Calculated properties

Ga2Y3N5 [R3m]; r²SCAN; total (electronic + ionic) dielectric constant 13.7
CaZn2SSe2 [I-4m2]; GGA-PBEsol; total (electronic + ionic) dielectric constant 9.3
AcInTe2 [P21/m]; r²SCAN; total (electronic + ionic) dielectric constant 26.6
double perovskite Sr2AlTaO6 [Fm-3m], +1% biaxial strain in the (110) plane; GGA-PBEsol; total (electronic + ionic) dielectric constant 28.0; vs expt.: unstrained Sr2AlTaO6 (Fm-3m): static permittivity 12
Mg3S2Se [Immm]; r²SCAN; total (electronic + ionic) dielectric constant 16.1
AgPN2 [I-42d]; GGA-PBEsol; total (electronic + ionic) dielectric constant 11.7
Mg2SiO4 [P-3m1], +1.2% strain applied along the [1-100] axis; r²SCAN; total (electronic + ionic) dielectric constant 7.7; vs expt.: unstrained Mg2SiO4 (forsterite, Pnma): static permittivity 6.2 (at 1 MHz)
Na2ClBr [P4/mmm]; GGA-PBEsol; total (electronic + ionic) dielectric constant 6.9
Ca3Se2Te [P-3m1]; N12; total (electronic + ionic) dielectric constant 13.6
Ga5As4P [Imm2]; GGA-PBEsol (remark: doubtful); total (electronic + ionic) dielectric constant 15.2
AlSe [Pnnm]; r²SCAN+D4; total (electronic + ionic) dielectric constant 8.6
Cs2SrZn2SeS3 [Cm]; r²SCAN; total (electronic + ionic) dielectric constant 9.4
Sr2La2Ag2Se5S [C2/m]; r²SCAN; total (electronic + ionic) dielectric constant 15.9
Sr2AlGa3S4Se4 [Pm]; GGA-PBEsol; total (electronic + ionic) dielectric constant 10.0
GaS [Pnnm], +2% uniaxial deformation along [100], cell otherwise fixed; r²SCAN; total (electronic + ionic) dielectric constant 10.3; vs expt.: unstrained GaS (P63/mmc): static permittivity 8.63 (average over crystal directions)
NaAgPtH6 [P312]; GGA-PBEsol; total (electronic + ionic) dielectric constant 15.9
AlInWO6 [P312], +2% biaxial strain in the (10-10) plane, other dimensions held; r²SCAN; total (electronic + ionic) dielectric constant 41.9
Cs3KRb2Au3Br3 [Cm]; r²SCAN; total (electronic + ionic) dielectric constant 5.6
zinc-blende AlP [F-43m], +3% biaxial strain in the (111) plane, other dimensions held; r²SCAN; total (electronic + ionic) dielectric constant 9.9; vs expt.: unstrained AlP (F-43m): static permittivity 9.8 (300 K)
TlK2InCl4 [P2/m]; GGA-PBEsol; total (electronic + ionic) dielectric constant 13.9
Fr2Rb4IBr5 [C2/m]; r²SCAN; total (electronic + ionic) dielectric constant 5.1
CsK4F5 [C2/m]; r²SCAN; total (electronic + ionic) dielectric constant 6.5
KBrF2 [P63/mmc]; r²SCAN+D3(BJ); total (electronic + ionic) dielectric constant 5.1
BaBiSbO6 [P312]; r²SCAN; total (electronic + ionic) dielectric constant 10.4